Mo2Y5O12 (space group C2/m) was studied in r2SCAN, where its volume per atom equals 13 Å^3/atom. When it is measured, the volume is 13.10 Å³/atom (diffraction).
The (1 0 2) surface of CO4SF2 (space group P-42_1m) was studied in r2SCAN+rVV10, where its surface energy γ equals 0.1 J m⁻².
Within r2SCAN+rVV10, Ti2TaBi (space group P4/nmm) is found to have a volume per atom of 21 Å^3/atom.
The (1 0 0) surface of Pb8Li6NaCl24 (space group C2) was studied in r2SCAN, where its IP equals 7.1 eV.
Within r2SCAN, AuIr4Os4Co (space group P-3m1) is found to have a ΔE vs. competing phases of 57 meV/atom and a Fermi-level density of states of 0.74 per eV per atom.
Ce3La6N10 (space group C2/m) was studied in r2SCAN, where its ΔE_f equals -1.5 eV atom⁻¹.
InCuSe2 (space group P2/m) was studied in r2SCAN+rVV10, where its volume per atom equals 24 Å^3/atom. Experimentally, InCuSe2 (I-42d) has a volume of 24.26 Å³/atom (diffraction).
Within r2SCAN, Sc8LaSr3O16 (space group Pm) is found to have a volume per atom of 13 Å^3/atom.